Computed values

crystal  symmetry  case  method  remark  result  measured
6R-calcium disilicide  -  As incorporated on the Si sublattice (AsSi) (site 1 of 2), sublattice concentration 1/16  RPBE  -  mean density of states in a window of roughly ±0.4 eV centred on EF 0.212 states/eV per atom  -
Al₃Cu₂Ir  Cmmm, no. 65  neutral missing Al atom (VAl) (8-fold site), 24-atom supercell, referenced to the pure elements  LDA  doubtful: it includes the strain energy of another functional's geometry  defect formation enthalpy ΔHf 1.91 eV  -
SnGeSe₂  P2₁/m, no. 11  -  GLLB-SC  -  computed direct gap Eg,dir 1.363 eV  -
orthorhombic GeS  Pnma  sheet, 4 layers  rVV10  -  mean distance to the closest neighbouring atom 2.477 Å; separation of the outermost nuclei along the surface normal 18.80 Å; mean interlayer distance 5.387 Å  -
NbScSi₂  Pmc2₁, no. 26  neutral missing Si atom (VSi) (next to 4 Nb, 3 Sc and 2 Si), 32-atom host supercell  r2SCAN  -  mean density of states in a window of roughly ±0.4 eV centred on EF 0.395 states/eV per atom  -
Nb₅TiC₃N₃  Cm, no. 8  -  r2SCAN  -  formation energy from the elements -1.05 eV/atom  -
ε-indium(III) sulfide  -  -  MACE-MPA-0 (machine-learned potential)  -  atomic volume 22.6 Å³/atom  volume = 21.83 Å³/atom (diffraction)
PtBaGe  P2₁3, no. 198  -  SCAN  -  mean density of states in a window of roughly ±0.4 eV centred on EF 0.261 states/eV per atom  -